Relaxed structures from a DFT study of interstitial Pd in Y3Al5O12 (Ia-3d)

They can include metastable forms and reference structures, such as a clean host or a free molecule. Learned potentials proposed many of the starting structures, and made any amorphous part.

A periodic cell (Al20O48PdY12, charge +1, net moment 1 μB), relaxed in HSE06 with forces of up to 0.19 eV/Å left:
81
Lattice="6.0052 6.0052 -6.0052 6.0052 6.0052 6.0052 6.0052 -6.0052 -6.0052" pbc="T T T"
Al 11.986 0.025 -11.978
O 11.643 0.618 -10.183
Al 9.017 2.992 -8.972
Al 8.959 -2.903 -8.902
Al 10.528 0.07 -8.935
O 13.243 2.399 -8.597
O 9.358 1.241 -8.324
Al 12.005 2.983 -7.475
O 8.379 3.404 -7.224
O 7.738 -0.343 -6.598
O 12.566 4.245 -6.404
O 6.591 -4.223 -6.334
O 11.368 1.763 -6.335
Al 8.919 -1.502 -5.984
Al 11.766 -0.069 -5.951
Y 8.951 1.533 -5.994
Al 9.013 4.523 -6.026
Y 15.002 4.48 -5.972
Al 6.079 -0.099 -5.866
O 6.549 1.792 -5.68
O 10.101 -0.367 -5.357
O 7.791 5.639 -5.418
O 13.808 6.361 -5.409
O 8.359 -2.638 -4.776
O 9.592 3.347 -4.849
Al 5.949 2.988 -4.505
O 14.171 3.062 -4.528
Y 6.001 -3.048 -4.441
Y 11.917 3.151 -4.434
O 11.719 5.439 -4.274
O 12.347 0.551 -4.221
O 6.408 -0.642 -4.142
O 8.616 1.216 -3.594
O 9.374 7.231 -3.637
O 15.398 4.879 -3.482
O 7.184 3.568 -3.373
O 4.737 2.429 -3.349
O 13.203 8.395 -3.349
Al 10.482 5.942 -3.204
Y 7.524 5.909 -3.101
Al 9 -2.959 -3.024
Y 4.494 0.047 -2.993
Al 8.99 2.967 -3.013
Y 13.532 6.006 -2.99
Al 7.511 0.002 -2.949
Y 10.479 0.027 -2.947
O 9.467 4.675 -2.653
O 4.781 -2.416 -2.607
O 10.789 2.339 -2.613
O 13.132 3.741 -2.457
O 8.65 -1.2 -2.366
O 2.595 1.257 -2.392
O 6.361 0.655 -1.793
O 11.375 6.588 -1.776
O 5.678 5.452 -1.733
Y 6.001 3.015 -1.5
Y 12.089 9.183 -1.514
Al 11.943 2.992 -1.436
O 9.736 8.727 -1.255
O 8.407 2.66 -1.178
O 3.596 3.399 -1.162
O 8.356 6.174 -1.069
Al 9.9 7.062 -0.869
O 4.204 -0.326 -0.605
O 10.221 0.368 -0.589
O 11.364 4.18 -0.27
Al 6.03 0.028 -0.042
Y 2.976 1.515 -0.006
Al 9.006 1.488 0.013
Y 8.996 4.439 0.136
O 5.411 1.814 0.359
O 6.591 4.269 0.378
Pd 7.898 7.474 0.39
O 11.402 10.253 0.397
O 10.338 6.318 0.653
O 9.595 2.577 1.272
Al 6 3.011 1.503
O 8.638 4.799 2.426
O 4.802 3.657 2.616
Al 7.503 6.022 3.021
O 6.367 5.434 4.231

A periodic cell (Al20O48PdY12), relaxed in HSE06:
81
Lattice="6.0052 6.0052 -6.0052 6.0052 6.0052 6.0052 6.0052 -6.0052 -6.0052" pbc="T T T"
O 11.762 0.068 -10.153
Al 8.998 -3.007 -8.982
Al 10.497 -0.153 -8.858
O 13.254 2.39 -8.647
O 9.344 1.103 -8.234
Al 12.001 2.991 -7.526
O 8.433 3.38 -7.196
O 7.785 -0.413 -6.537
O 11.427 1.79 -6.369
O 12.611 4.195 -6.376
O 6.689 -4.19 -6.3
Al 9.091 -1.476 -6.014
Y 9.011 1.504 -5.981
Al 9.062 4.505 -6.001
Y 15.012 4.502 -5.99
Al 6.072 5.94 -6.014
Al 12.017 5.987 -5.993
O 6.629 1.809 -5.636
O 10.249 -0.336 -5.373
O 7.862 5.638 -5.432
O 13.773 6.323 -5.411
O 8.566 -2.614 -4.774
O 14.405 2.634 -4.768
O 9.651 3.373 -4.787
Pd 4.598 -4.362 -4.45
Y 6.39 -2.629 -4.491
Al 6.01 3.028 -4.501
Y 12.02 3.004 -4.486
O 6.4 -0.454 -4.196
O 12.389 0.637 -4.185
O 11.652 5.391 -4.203
O 8.679 1.23 -3.602
O 15.341 4.749 -3.567
O 9.407 7.219 -3.588
O 4.81 2.418 -3.355
O 7.236 3.618 -3.386
O 13.179 8.371 -3.256
Y 4.504 0.037 -2.979
Y 10.521 -0.006 -2.991
Al 7.539 0.073 -2.957
Al 9.025 3.015 -3.019
Y 7.55 6 -2.954
Al 10.531 5.998 -2.997
Y 13.515 5.993 -2.973
Al 9.075 8.996 -2.962
O 4.821 -2.321 -2.665
O 10.807 2.406 -2.605
O 13.211 3.595 -2.593
O 8.608 -1.226 -2.429
O 2.655 1.247 -2.356
O 9.396 4.795 -2.39
O 6.391 0.631 -1.759
O 11.642 6.598 -1.767
O 5.681 5.353 -1.684
Y 6.032 3.013 -1.481
Y 11.99 8.986 -1.479
Al 12.004 2.985 -1.447
O 8.374 2.659 -1.291
O 3.645 3.383 -1.208
O 9.609 8.635 -1.196
O 10.151 0.325 -0.72
O 4.253 -0.354 -0.602
O 7.806 6.387 -0.583
O 11.4 4.238 -0.328
Al 8.882 1.479 -0.11
Y 3.047 1.494 0.015
Y 9.013 4.544 -0.029
Al 6.028 6.013 0.049
Al 12.004 6.064 -0.002
Al 9.008 7.519 0.03
O 11.381 10.171 0.307
O 5.434 1.798 0.393
O 6.628 4.227 0.419
O 10.228 6.397 0.623
O 9.029 2.767 1.176
Al 6.045 3 1.538
O 8.644 4.863 2.475
O 4.822 3.62 2.67
Al 7.512 6.061 3.042
Al 8.928 3.092 3.051
O 6.389 5.425 4.234

A periodic cell (Al20O48PdY12, charge +4), relaxed in DD-RSH-CAM with forces of up to 0.12 eV/Å left:
81
Lattice="6.0052 6.0052 -6.0052 6.0052 6.0052 6.0052 6.0052 -6.0052 -6.0052" pbc="T T T"
O 11.748 0.821 -10.219
O 10.785 3.275 -8.64
O 13.063 2.331 -8.539
Pd 11.284 1.36 -8.402
Al 10.068 -0.933 -8.249
O 9.478 0.748 -8.132
Al 12.114 3.317 -7.426
O 8.452 3.321 -7.275
O 9.662 -2.313 -7.238
O 7.757 -0.379 -6.472
O 11.383 1.904 -6.504
O 6.626 -4.183 -6.417
O 12.68 4.345 -6.254
Al 9.035 4.489 -6.069
Y 15.054 4.531 -5.978
Y 8.88 1.511 -5.89
Al 8.977 -1.445 -5.828
O 6.57 1.819 -5.614
O 7.826 5.647 -5.467
O 10.26 -0.309 -5.417
O 13.803 6.443 -5.384
O 14.349 2.575 -4.869
O 8.427 -2.691 -4.757
O 9.595 3.377 -4.814
Y 6.077 -2.921 -4.627
Al 5.989 3.047 -4.497
Y 11.958 3.035 -4.484
O 6.316 -0.624 -4.167
O 12.369 0.628 -4.202
O 11.613 5.457 -4.223
O 15.247 4.655 -3.667
O 8.627 1.196 -3.586
O 9.35 7.212 -3.579
O 7.235 3.591 -3.367
O 13.239 8.435 -3.372
O 4.784 2.48 -3.321
Al 14.855 2.922 -3.165
Y 7.598 5.85 -3.179
Y 4.506 0.216 -3.099
Y 13.451 6.056 -3.124
Al 7.504 -0.023 -3.007
Y 10.505 0.021 -2.967
Al 9.048 2.989 -3.008
Al 10.515 6.027 -2.98
Al 9.12 8.998 -3.007
O 10.788 2.389 -2.662
O 13.166 3.589 -2.689
O 8.602 -1.267 -2.435
O 2.624 1.294 -2.378
O 9.411 4.778 -2.423
O 6.38 0.595 -1.798
O 5.704 5.527 -1.841
O 11.679 6.63 -1.81
Y 6.228 2.818 -1.482
Al 11.984 3.012 -1.537
Y 12.002 9.022 -1.483
O 8.465 2.628 -1.214
O 9.596 8.66 -1.234
O 4.241 -0.394 -0.676
O 10.234 0.39 -0.579
O 7.779 6.331 -0.588
O 11.395 4.226 -0.403
Al 12.013 0.033 -0.057
Y 9.064 4.527 -0.062
Al 8.983 7.495 -0.07
Al 5.992 0.05 0.03
Y 3.002 1.487 -0.024
Al 9.046 1.528 0.046
Al 11.99 6.029 -0.025
Al 6.108 5.935 0.137
O 6.61 4.175 0.336
O 5.367 1.801 0.351
O 11.435 10.276 0.384
O 10.228 6.41 0.557
O 9.552 2.7 1.259
Al 5.996 2.998 1.491
O 8.688 4.925 2.431
O 4.819 3.609 2.629
Al 8.867 3.219 2.914
Al 7.496 6.076 3.032
O 6.376 5.427 4.207

A periodic cell (Al20O48PdY12, charge +3, net moment 1 μB), relaxed in DD-RSH-CAM with forces of up to 0.14 eV/Å left:
81
Lattice="6.0052 6.0052 -6.0052 6.0052 6.0052 6.0052 6.0052 -6.0052 -6.0052" pbc="T T T"
O 11.62 0.581 -10.199
Al 8.968 -2.894 -8.888
Al 10.506 0.053 -8.944
Al 9.037 2.974 -8.936
O 13.221 2.45 -8.687
O 9.376 1.23 -8.272
Al 12.079 3.058 -7.522
O 8.37 3.387 -7.192
O 7.725 -0.346 -6.549
O 12.594 4.285 -6.412
O 6.575 -4.216 -6.34
O 11.829 1.75 -6.341
Al 8.961 -1.472 -5.984
Al 11.829 -0.131 -6.016
Al 9.022 4.527 -6.028
Y 8.827 1.533 -5.923
Y 15.006 4.546 -5.944
Al 6.042 -0.1 -5.845
O 6.526 1.781 -5.665
O 10.16 -0.289 -5.373
O 7.789 5.64 -5.442
O 13.818 6.39 -5.417
O 9.624 3.346 -4.857
O 8.41 -2.617 -4.794
Y 5.96 -3.061 -4.463
Al 5.93 2.997 -4.503
O 14.164 3.032 -4.541
Y 11.913 3.216 -4.426
O 11.745 5.445 -4.297
O 6.361 -0.598 -4.126
O 8.618 1.218 -3.565
O 15.365 4.877 -3.506
O 9.336 7.219 -3.506
O 7.194 3.556 -3.387
O 4.733 2.444 -3.349
Al 10.498 5.949 -3.284
O 13.212 8.411 -3.333
Y 7.479 5.876 -3.128
Al 8.924 -2.953 -3.049
Al 9.003 2.984 -2.984
Y 13.531 6.027 -2.971
Y 4.506 0.04 -2.941
Al 7.5 0.01 -2.943
Y 10.463 0.021 -2.935
O 4.781 -2.439 -2.575
O 10.815 2.344 -2.643
O 9.472 4.737 -2.623
O 13.133 3.74 -2.481
O 8.658 -1.194 -2.374
O 2.621 1.269 -2.388
O 11.379 6.625 -1.852
O 6.368 0.663 -1.78
O 5.646 5.416 -1.761
Y 6.003 2.997 -1.491
Y 12.143 9.173 -1.493
Al 11.951 3.007 -1.441
O 8.443 2.684 -1.168
O 3.591 3.422 -1.168
Al 9.83 6.878 -1.081
O 8.161 6.136 -0.977
O 9.324 8.534 -1.016
O 4.202 -0.319 -0.592
O 10.222 0.377 -0.603
O 11.361 4.19 -0.275
Al 6.044 0.047 -0.045
Al 11.983 0.036 0.013
Y 2.958 1.536 -0.034
Al 9.018 1.499 0.011
Y 8.966 4.401 0.213
Pd 7.976 7.58 0.315
O 5.384 1.799 0.389
O 6.531 4.224 0.421
O 11.396 10.235 0.35
O 10.231 6.319 0.538
O 9.594 2.563 1.294
Al 5.955 2.973 1.552
O 6.689 6.606 1.601
O 8.682 4.784 2.475
O 4.758 3.556 2.741
Al 7.566 6.018 3.032
O 6.358 5.463 4.159

A periodic cell (Al20O48PdY12, charge +2), relaxed in DD-RSH-CAM with forces of up to 0.14 eV/Å left:
81
Lattice="6.0052 6.0052 -6.0052 6.0052 6.0052 6.0052 6.0052 -6.0052 -6.0052" pbc="T T T"
O 11.635 0.565 -10.235
Al 10.518 0.001 -9.004
O 13.243 2.368 -8.639
O 9.418 1.222 -8.352
Al 12.062 2.944 -7.463
O 8.377 3.376 -7.218
O 7.823 -0.371 -6.588
O 6.576 -4.224 -6.356
O 11.435 1.734 -6.346
O 12.585 4.118 -6.302
Y 9.077 1.491 -6.112
Al 9.032 -1.507 -5.985
Al 8.994 4.492 -5.985
Al 11.919 5.876 -5.963
Al 6.061 6.018 -5.97
Y 15.066 4.407 -5.95
O 13.691 6.145 -5.698
O 6.621 1.772 -5.62
O 7.817 5.653 -5.411
O 10.201 -0.351 -5.348
O 8.469 -2.632 -4.769
O 14.452 2.587 -4.764
O 9.553 3.298 -4.809
Y 6.062 -2.998 -4.502
Y 12.034 2.941 -4.482
Al 6.009 2.994 -4.513
O 6.329 -0.679 -4.301
O 12.407 0.591 -4.18
O 11.67 5.392 -4.166
O 15.383 4.782 -3.579
O 9.401 7.207 -3.611
O 13.462 8.29 -3.639
O 4.812 2.395 -3.358
O 7.204 3.647 -3.423
Al 7.508 -0.26 -3.175
O 8.628 1.108 -3.217
Y 10.571 -0.071 -3.065
Y 4.512 0.015 -3.013
Al 3.01 2.97 -2.982
Al 9.007 3.101 -3.03
Y 7.522 6.018 -2.999
Al 10.531 6.021 -2.991
Al 9.059 8.933 -2.985
Al 3.149 -2.844 -2.877
Y 13.512 5.846 -2.85
O 10.772 2.417 -2.656
O 13.231 3.551 -2.619
O 4.874 -2.31 -2.47
O 8.689 -1.303 -2.419
O 9.385 4.821 -2.426
O 2.669 1.23 -2.346
O 6.575 0.491 -1.85
O 5.643 5.425 -1.783
O 11.679 6.645 -1.797
Al 11.978 2.968 -1.503
Y 5.937 3.159 -1.532
Y 12.031 8.997 -1.474
Al 8.295 1.026 -1.284
O 8.258 2.759 -1.305
O 3.607 3.391 -1.202
O 9.634 8.595 -1.192
O 4.21 -0.383 -0.57
O 9.925 0.503 -0.593
O 7.817 6.339 -0.583
O 11.434 4.231 -0.437
Y 3.035 1.507 0.005
Y 9.044 4.463 -0.017
Al 6.053 6.002 0.025
Al 11.985 5.994 -0.027
Al 9.02 7.462 0.016
O 5.462 1.754 0.28
O 11.408 10.22 0.337
O 6.582 4.231 0.378
O 10.23 6.338 0.601
Pd 8.841 1.482 1.001
Al 6.069 2.939 1.438
O 9.886 2.994 1.447
O 8.642 4.856 2.539
O 4.917 3.499 2.651
Al 7.511 6.054 3.079
O 6.318 5.461 4.257

A periodic cell (Al20O48PdY12, charge +1, net moment 1 μB), relaxed in DD-RSH-CAM with forces of up to 0.18 eV/Å left:
81
Lattice="6.0052 6.0052 -6.0052 6.0052 6.0052 6.0052 6.0052 -6.0052 -6.0052" pbc="T T T"
Al 11.984 0.023 -11.972
O 11.645 0.608 -10.173
Al 9.018 2.991 -8.971
Al 8.951 -2.893 -8.9
Al 10.527 0.074 -8.926
O 13.243 2.421 -8.596
O 9.352 1.243 -8.327
Al 12.004 2.983 -7.475
O 8.385 3.404 -7.225
O 7.732 -0.341 -6.581
O 12.547 4.243 -6.404
O 6.576 -4.226 -6.325
O 11.4 1.76 -6.329
Al 8.914 -1.504 -5.984
Y 8.951 1.534 -5.995
Al 9.009 4.521 -6.027
Y 15.003 4.483 -5.974
Al 6.08 -0.102 -5.853
Al 11.754 -0.077 -5.948
O 6.545 1.798 -5.684
O 10.094 -0.364 -5.377
O 7.791 5.637 -5.428
O 13.812 6.357 -5.43
O 9.583 3.336 -4.864
O 8.37 -2.639 -4.777
Al 5.95 2.988 -4.506
O 14.172 3.097 -4.519
Y 6.002 -3.051 -4.433
Y 11.92 3.167 -4.434
O 11.718 5.452 -4.275
O 12.347 0.517 -4.227
O 6.41 -0.624 -4.134
O 8.623 1.215 -3.574
O 9.366 7.226 -3.632
O 15.397 4.89 -3.452
O 7.181 3.554 -3.372
O 4.739 2.442 -3.349
O 13.2 8.409 -3.349
Al 10.479 5.946 -3.214
Y 7.525 5.898 -3.093
Al 9.001 -2.958 -3.024
Y 4.494 0.055 -2.994
Al 8.993 2.968 -3.018
Y 13.531 6.002 -2.991
Al 7.516 0.003 -2.945
Y 10.485 0.033 -2.945
O 9.459 4.678 -2.696
O 4.781 -2.435 -2.607
O 10.796 2.352 -2.615
O 8.659 -1.196 -2.375
O 2.589 1.254 -2.415
O 13.123 3.736 -2.448
O 6.36 0.642 -1.793
O 11.362 6.573 -1.787
O 5.673 5.463 -1.727
Y 6.003 3.014 -1.503
Y 12.089 9.191 -1.519
Al 11.943 2.99 -1.428
O 9.732 8.716 -1.256
O 8.428 2.666 -1.174
O 3.573 3.393 -1.159
O 8.384 6.166 -1.074
Al 9.909 7.052 -0.881
O 4.195 -0.323 -0.591
O 10.219 0.366 -0.574
O 11.376 4.172 -0.259
Al 6.029 0.026 -0.044
Y 2.97 1.516 -0.01
Al 9.007 1.489 0.014
Y 8.997 4.44 0.143
O 5.427 1.814 0.356
O 6.571 4.26 0.369
Pd 7.921 7.488 0.394
O 11.412 10.249 0.395
O 10.351 6.311 0.636
O 9.579 2.579 1.271
Al 5.998 3.01 1.503
O 8.644 4.803 2.434
O 4.803 3.644 2.615
Al 7.499 6.016 3.016
O 6.366 5.442 4.229

A periodic cell (Al20O48PdY12), relaxed in DD-RSH-CAM with forces of up to 0.24 eV/Å left:
81
Lattice="6.0052 6.0052 -6.0052 6.0052 6.0052 6.0052 6.0052 -6.0052 -6.0052" pbc="T T T"
O 11.773 0.051 -10.154
Al 9.001 -3.006 -8.985
Al 10.501 -0.152 -8.87
O 13.25 2.405 -8.642
O 9.343 1.092 -8.248
Al 12 2.998 -7.522
O 8.451 3.377 -7.195
O 7.79 -0.412 -6.525
O 11.439 1.794 -6.368
O 12.597 4.197 -6.368
O 6.68 -4.191 -6.304
Al 9.091 -1.477 -6.012
Y 9.01 1.496 -5.989
Al 9.064 4.504 -6.001
Y 15.013 4.499 -5.995
Al 6.082 5.926 -6.012
Al 12.018 5.992 -5.99
O 6.614 1.807 -5.643
O 10.247 -0.335 -5.388
O 7.867 5.637 -5.444
O 13.774 6.324 -5.421
O 8.574 -2.617 -4.777
O 14.419 2.636 -4.773
O 9.637 3.368 -4.79
Pd 4.614 -4.361 -4.456
Y 6.399 -2.618 -4.491
Al 6.012 3.021 -4.503
Y 12.019 3.002 -4.488
O 6.397 -0.443 -4.193
O 12.383 0.623 -4.182
O 11.656 5.405 -4.196
O 8.681 1.228 -3.586
O 15.34 4.749 -3.557
O 9.4 7.216 -3.572
O 4.814 2.429 -3.355
O 7.234 3.6 -3.384
O 13.171 8.393 -3.253
Y 4.509 0.035 -2.975
Y 10.516 -0.007 -2.984
Al 7.537 0.073 -2.958
Al 9.023 3.011 -3.015
Al 10.528 5.999 -2.996
Y 13.518 5.994 -2.967
Al 9.071 8.997 -2.96
Y 7.549 5.995 -2.946
O 4.82 -2.327 -2.662
O 10.811 2.421 -2.607
O 13.211 3.582 -2.603
O 8.61 -1.22 -2.441
O 2.659 1.244 -2.376
O 9.393 4.796 -2.404
O 6.389 0.619 -1.761
O 11.646 6.586 -1.772
O 5.68 5.366 -1.691
Y 6.029 3.015 -1.482
Al 12.011 2.986 -1.45
Y 11.986 8.981 -1.479
O 8.387 2.66 -1.281
O 3.631 3.38 -1.204
O 9.597 8.637 -1.194
O 10.139 0.325 -0.703
O 4.25 -0.348 -0.584
O 7.808 6.383 -0.566
O 11.416 4.237 -0.333
Al 8.883 1.486 -0.095
Y 3.043 1.499 0.01
Y 9.009 4.543 -0.034
Al 6.025 6.011 0.046
Al 12.006 6.062 -0.005
Al 9.008 7.518 0.029
O 11.4 10.162 0.301
O 5.445 1.803 0.393
O 6.611 4.224 0.418
O 10.226 6.39 0.607
O 9.031 2.777 1.179
Al 6.037 3.003 1.54
O 8.642 4.867 2.488
O 4.818 3.604 2.678
Al 8.916 3.102 3.047
Al 7.509 6.062 3.041
O 6.385 5.442 4.232

A periodic cell (Al20O48PdY12, charge +1, net moment 1 μB), relaxed in HSE06 with forces of up to 0.20 eV/Å left:
81
Lattice="6.0052 6.0052 -6.0052 6.0052 6.0052 6.0052 6.0052 -6.0052 -6.0052" pbc="T T T"
O 12.073 0.841 -10.486
Pd 10.473 1.105 -9.399
O 13.254 2.448 -8.605
Al 10.063 -0.892 -8.136
O 9.168 0.647 -7.93
Al 11.989 3.007 -7.537
O 8.454 3.333 -7.276
O 9.592 -2.37 -7.23
O 6.741 -4.123 -6.555
O 7.68 -0.459 -6.351
O 11.404 1.77 -6.414
O 12.598 4.228 -6.401
Al 9.079 4.486 -6.081
Y 15.06 4.512 -6.015
Y 8.909 1.49 -5.914
Al 8.947 -1.475 -5.803
O 6.571 1.822 -5.631
O 7.883 5.621 -5.528
O 10.231 -0.362 -5.368
O 13.808 6.376 -5.43
O 14.372 2.598 -4.866
O 9.625 3.372 -4.83
O 8.443 -2.709 -4.732
Y 6.157 -2.914 -4.566
Y 11.968 3.009 -4.576
Al 5.988 3.059 -4.503
O 11.587 5.42 -4.273
O 6.351 -0.586 -4.159
O 12.374 0.65 -4.232
O 15.325 4.671 -3.655
O 8.642 1.216 -3.591
O 9.364 7.21 -3.596
O 7.247 3.612 -3.398
O 13.274 8.425 -3.38
O 4.796 2.453 -3.324
Al 14.914 2.927 -3.143
Y 13.453 6.021 -3.14
Y 4.538 0.049 -3.018
Al 7.524 -0.005 -2.98
Y 10.528 0.025 -2.994
Al 9.03 3.028 -3.036
Y 7.479 6.021 -3.04
Al 10.495 6.006 -3.015
Al 9.035 8.983 -2.959
O 4.767 -2.362 -2.674
O 10.789 2.417 -2.682
O 13.187 3.651 -2.737
O 8.685 -1.198 -2.398
O 2.662 1.268 -2.41
O 9.373 4.794 -2.413
O 6.405 0.632 -1.784
O 11.671 6.602 -1.826
O 5.726 5.276 -1.747
Al 11.998 3.069 -1.573
Y 6.182 2.928 -1.483
Y 12.027 9.008 -1.498
O 8.436 2.641 -1.229
O 9.665 8.652 -1.209
O 4.242 -0.343 -0.686
O 10.265 0.408 -0.611
O 7.808 6.361 -0.638
O 11.35 4.22 -0.389
Y 9.034 4.531 -0.055
Al 9.01 7.501 -0.055
Al 5.995 -0.011 -0.036
Y 2.998 1.485 -0.006
Al 9.026 1.507 -0.018
Al 6.047 6.015 0.02
Al 11.975 6.022 0.01
O 5.391 1.81 0.346
O 11.434 10.276 0.345
O 6.659 4.21 0.387
O 10.223 6.395 0.589
O 9.559 2.671 1.216
Al 6.013 3.01 1.497
O 8.641 4.912 2.357
O 4.817 3.595 2.646
Al 8.94 3.245 2.948
Al 7.504 6.093 2.982
O 6.401 5.41 4.166
Al 6.105 6.056 5.899

A periodic cell (Al20O48PdY12, charge +3, atomic moments summing to 0.9 μB), relaxed in r2SCAN with forces of up to 0.35 eV/Å left:
81
Lattice="6.0052 6.0052 -6.0052 6.0052 6.0052 6.0052 6.0052 -6.0052 -6.0052" pbc="T T T"
O 11.613 0.595 -10.21
Al 8.978 -2.898 -8.882
Al 10.511 0.057 -8.942
Al 9.032 2.982 -8.937
O 13.225 2.408 -8.664
O 9.392 1.24 -8.257
Al 12.063 3.05 -7.521
O 8.359 3.39 -7.197
O 7.726 -0.348 -6.573
O 12.612 4.275 -6.416
O 6.586 -4.213 -6.343
O 11.736 1.738 -6.346
Al 8.952 -1.476 -5.982
Al 11.819 -0.13 -6.006
Al 9.022 4.528 -6.032
Y 15.014 4.545 -5.956
Al 6.051 -0.093 -5.857
Y 8.859 1.529 -5.932
O 6.531 1.774 -5.661
O 10.154 -0.314 -5.351
O 7.784 5.639 -5.437
O 13.813 6.396 -5.405
O 8.382 -2.614 -4.783
O 9.633 3.359 -4.846
Y 5.971 -3.054 -4.457
Al 5.931 2.994 -4.501
O 14.178 3.041 -4.536
O 12.624 0.622 -4.368
Y 11.914 3.197 -4.422
O 11.75 5.429 -4.304
O 6.37 -0.623 -4.137
O 8.614 1.226 -3.583
O 15.377 4.871 -3.517
O 9.349 7.228 -3.538
O 7.201 3.568 -3.394
O 4.728 2.428 -3.348
Al 10.506 5.946 -3.286
O 13.22 8.397 -3.338
Y 7.478 5.889 -3.139
Al 8.927 -2.957 -3.043
Y 4.506 0.044 -2.954
Y 10.472 0.018 -2.961
Al 8.999 2.983 -2.984
Y 13.534 6.03 -2.973
Al 7.505 0.008 -2.95
O 4.772 -2.413 -2.574
O 10.805 2.339 -2.634
O 9.483 4.733 -2.597
O 13.146 3.746 -2.471
O 8.653 -1.202 -2.366
O 2.612 1.278 -2.375
O 6.378 0.673 -1.78
O 5.652 5.404 -1.759
O 11.398 6.631 -1.844
Y 6.006 3 -1.489
Y 12.12 9.153 -1.49
Al 11.947 3.01 -1.441
O 8.425 2.683 -1.174
O 3.617 3.427 -1.166
Al 9.834 6.873 -1.072
O 9.377 8.551 -1.054
O 8.161 6.132 -1.002
O 4.213 -0.325 -0.606
O 10.227 0.386 -0.619
O 11.338 4.207 -0.283
Al 6.046 0.041 -0.047
Al 11.983 0.036 0.006
Y 2.966 1.537 -0.019
Al 9.02 1.5 0.008
Y 8.961 4.405 0.21
Pd 7.968 7.58 0.314
O 5.375 1.792 0.392
O 6.553 4.236 0.434
O 11.387 10.243 0.361
O 10.227 6.338 0.569
O 9.604 2.559 1.299
Al 5.961 2.972 1.551
O 8.665 4.785 2.462
O 4.753 3.569 2.728
Al 7.555 6.022 3.043
O 6.358 5.447 4.177

A periodic cell (Al20O48PdY12, charge +1, net moment 1 μB), relaxed in DD-RSH-CAM with forces of up to 0.22 eV/Å left:
81
Lattice="6.0052 6.0052 -6.0052 6.0052 6.0052 6.0052 6.0052 -6.0052 -6.0052" pbc="T T T"
O 11.595 0.578 -10.241
Al 10.479 0.016 -8.998
Al 14.975 2.976 -8.984
Al 8.949 3.081 -8.748
O 13.174 2.397 -8.644
O 9.332 1.244 -8.406
Al 11.926 2.929 -7.528
O 8.379 3.37 -7.088
O 7.867 -0.335 -6.582
O 6.636 -4.227 -6.365
O 11.332 1.759 -6.352
O 12.458 4.117 -6.39
Al 9.03 -1.521 -6.007
Al 6.02 0.037 -5.989
Al 11.972 0.01 -6.015
Y 14.984 4.524 -5.996
Al 6.025 5.961 -5.998
Y 9.002 1.472 -5.945
Al 8.99 4.51 -5.912
Al 11.912 5.895 -5.947
O 6.578 1.787 -5.615
O 10.228 -0.403 -5.382
O 7.778 5.641 -5.368
O 13.536 5.92 -5.16
O 8.426 -2.631 -4.786
O 14.433 2.65 -4.803
O 9.582 3.349 -4.729
Y 6.094 -2.904 -4.534
Al 5.947 3 -4.51
Y 11.995 3.006 -4.523
O 6.373 -0.554 -4.178
O 12.356 0.596 -4.192
O 11.461 5.274 -4.116
O 9.33 7.225 -3.574
O 8.683 1.204 -3.538
O 15.413 4.763 -3.538
O 4.795 2.362 -3.354
O 7.137 3.628 -3.404
O 13.236 8.494 -3.344
Y 10.523 -0.185 -3.082
Al 8.855 3.106 -3.079
Y 4.503 -0.005 -2.998
Al 3.044 2.975 -3.027
Y 7.435 6.057 -3.003
Al 7.507 0.011 -2.946
Y 13.445 5.839 -2.914
Al 10.439 6.015 -2.936
O 4.731 -2.458 -2.676
O 13.282 3.557 -2.711
O 8.611 -1.246 -2.405
O 2.646 1.188 -2.423
O 10.799 2.431 -2.355
O 9.267 4.836 -2.368
O 5.614 5.438 -1.777
O 11.627 6.654 -1.79
O 6.351 0.562 -1.737
Y 5.993 2.946 -1.49
Al 12.223 3.06 -1.469
Y 11.952 8.974 -1.47
O 8.373 2.694 -1.344
O 3.595 3.325 -1.194
O 9.582 8.638 -1.216
Al 9.893 1.958 -0.903
O 10.262 0.294 -0.725
O 4.167 -0.386 -0.566
O 7.735 6.432 -0.571
O 11.711 4.333 -0.454
Y 3.005 1.494 0.036
Y 8.865 4.569 0.006
Al 8.994 7.522 0.001
O 5.415 1.745 0.411
O 6.577 4.203 0.365
O 11.385 10.205 0.354
O 10.074 2.841 0.624
O 10.181 6.341 0.58
Pd 8.615 1.52 1.089
Al 5.987 2.989 1.506
O 8.633 4.748 2.435
O 4.78 3.565 2.644
Al 7.503 6 3.014
O 6.391 5.362 4.206
